With r2SCAN+U, we obtain for B-type Nd2O3 (C2/m) a B0 of 132 GPa. In the lab, Nd2O3 (P-3m1) shows a bulk modulus of 136 GPa (powder, high-pressure equation of state).
With DFT (r2SCAN), we obtain for HfCu6Ga6 (Immm) a B0 of 133 GPa.
Calculations on Mg2ScAlO5 (R3m) with DFT (r2SCAN) yield a B0 of 166 GPa.
Calculations on Cr6C5 (C2/m) with DFT (r2SCAN) yield a B0 of 196 GPa.
Calculations on Cs9SbTe3 (Pm-3m) with r2SCAN+rVV10 yield a B0 of 12 GPa.
Calculations on FeCo2NiPt2 (Cmmm) with DFT (r2SCAN) yield a B0 of 214 GPa.
Calculations on Ni7Pt4Te (P4/mmm) with DFT (r2SCAN) yield a B0 of 197 GPa.
With DFT (r2SCAN), we obtain for EuCo5 (P6/mmm) a B0 of 126 GPa.